DFT (PBEsol) run on PtCu (space group P4/nmm, no. 129) finished: bulk modulus K = 222 GPa
PET-OMat-S (machine-learned potential) run on Nb3WMo6 (space group Amm2, no. 38) finished: bulk modulus K = 233 GPa
DFT (PBEsol) run on In3GaAl2Sb6 (space group Pmm2, no. 25) finished: bulk modulus K = 48 GPa
PET-OMAD-S (machine-learned potential) run on Ca6PtAg (space group Amm2) finished: bulk modulus K = 26 GPa
PET-MAD-S 1.6 (machine-learned potential) run on In3AlSbPAs2 (space group Cm, no. 8) finished: bulk modulus K = 57 GPa
DFT (PBEsol) run on Ca2Zn2In (space group Immm) finished: bulk modulus K = 46 GPa
EAM (force field) run on Pd6Pt2Ag (space group Immm, no. 71) finished: bulk modulus K = 195 GPa
rev-vdW-DF2 run on LaRh2PtB (space group P4/mmm, no. 123) finished: bulk modulus K = 177 GPa
DFT (PBEsol) run on LiGeSb (space group P63mc, no. 186) finished: bulk modulus K = 28 GPa
PET-OMat-S (machine-learned potential) run on Mg2ZnN2 (space group C2/m, no. 12) finished: bulk modulus K = 89 GPa
PET-MAD-S 1.6 (machine-learned potential) run on Na2Tl2Se5S (space group Cm, no. 8) (remark: doubtful: it relaxed to a cell whose proportions differ from the given one's by over 8%) finished: bulk modulus K = 18 GPa
SevenNet-0 (machine-learned potential) run on TaVMo2 (space group C2/m) finished: bulk modulus K = 221 GPa
r2SCAN meta-GGA run on B20 CoSi (space group P213, no. 198) finished: bulk modulus K = 247 GPa [observed: bulk modulus 207 GPa]
PET-OMat-S (machine-learned potential) run on LaIr5Al2 (space group I4/mmm, no. 139) finished: bulk modulus K = 190 GPa
DFT (PBEsol) run on Rb2CsKAg4Se4 (space group C2/m, no. 12) finished: bulk modulus K = 32 GPa
DFT (PBEsol) run on MoTa2W3 (space group Amm2, no. 38) finished: bulk modulus K = 279 GPa
PET-MAD-S 1.6 (machine-learned potential) run on Ag2CuAl3 (space group P3m1) finished: bulk modulus K = 94 GPa
r2SCAN+rVV10 run on Sn3Ge2Se10 (space group P-3m1, no. 164) (remark: doubtful: it relaxed to a cell whose proportions differ from the given one's by over 8%) finished: bulk modulus K = 34 GPa
DFT (PBEsol) run on TiTa2Mn (space group P4/mmm, no. 123) finished: bulk modulus K = 196 GPa
PET-MAD-S 1.6 (machine-learned potential) run on Ba2SrIn2As4 (space group C2/m, no. 12) finished: bulk modulus K = 38 GPa
MACE-MPA-0 (machine-learned potential) run on Zr2MoCN (space group C2, no. 5) finished: bulk modulus K = 206 GPa
DFT (PBEsol) run on Y2CoRh2Ge (space group C2/m, no. 12) finished: bulk modulus K = 149 GPa
DFT (PBEsol) run on SrCa2NAs (space group P4/mmm, no. 123) finished: bulk modulus K = 60 GPa
HSE06 hybrid DFT run on MgSc2Se (space group R-3m) finished: bulk modulus K = 58 GPa